Computed values

* Ti2Se (P6_3/mmc, #194): r2SCAN meta-GGA D(E) averaged from about 0.2 eV below to about 0.2 eV above E_F 0.658 states/eV per atom
* YAgAs (P-6m2, #187): GGA-PBEsol D(E) averaged from about 0.2 eV below to about 0.2 eV above E_F 0.546 states/eV per atom, mean Fermi velocity ⟨v_F⟩ 4.530 10⁵ m/s, Voigt–Reuss–Hill shear modulus 39.35 GPa, Young's modulus (Voigt–Reuss–Hill average) 103.3 GPa, C11 166.9 GPa, C12 112.7 GPa
* beta-cristobalite-type GeO2 (I-42d, #122), +3% (001) biaxial strain: GGA-PBEsol (remark: without LO-TO splitting) highest Γ-point phonon frequency 911 1/cm; vs experimental value: unstrained GeO2 (rutile-type, P42/mnm): highest zone-centre phonon = 873 cm⁻¹ (300 K, micro-Raman spectroscopy)
* ordered Sr0.5Ca0.5Ir2Ge2 (Cmmm, #65), +1.5% (001) biaxial strain, out-of-plane dimension fixed: PBEsol+SOC D(E) averaged from about 0.2 eV below to about 0.2 eV above E_F 0.280 states/eV per atom